{"compound": "diamond cubic Si", "space_group": "Fd-3m", "experimental value": "shear modulus 64.1 GPa, Young's modulus 169 GPa (diamond, 298 K, in the (111) plane), C11 165.8 GPa (single crystal, 300 K), C12 63.94 GPa (300 K), C44 79.2 GPa (293 K), Poisson's ratio 0.27 (diamond, single crystal, 300 K)", "method": "CHGNet 0.3.0 (machine-learned potential)", "VRH shear modulus G [GPa]": 42.05, "Young's modulus (Voigt–Reuss–Hill average) [GPa]": 105.2, "stiffness matrix element C11 [GPa]": 118.7, "stiffness matrix element C12 [GPa]": 46.04, "stiffness matrix element C44 [GPa]": 46.39, "Hill-averaged Poisson ratio": 0.251}
{"compound": "ZrTiSiGe", "space_group": "Pmmm", "method": "PET-OMat-S (machine-learned potential)", "VRH shear modulus G [GPa]": 28.93, "Young's modulus (Voigt–Reuss–Hill average) [GPa]": 79.96, "Hill-averaged Poisson ratio": 0.382, "longitudinal wave speed cL in a polycrystal [km/s]": 5.113, "transverse acoustic velocity vT in polycrystalline form [km/s]": 2.236, "elastic-constant Debye temperature TD [K]": 291.2}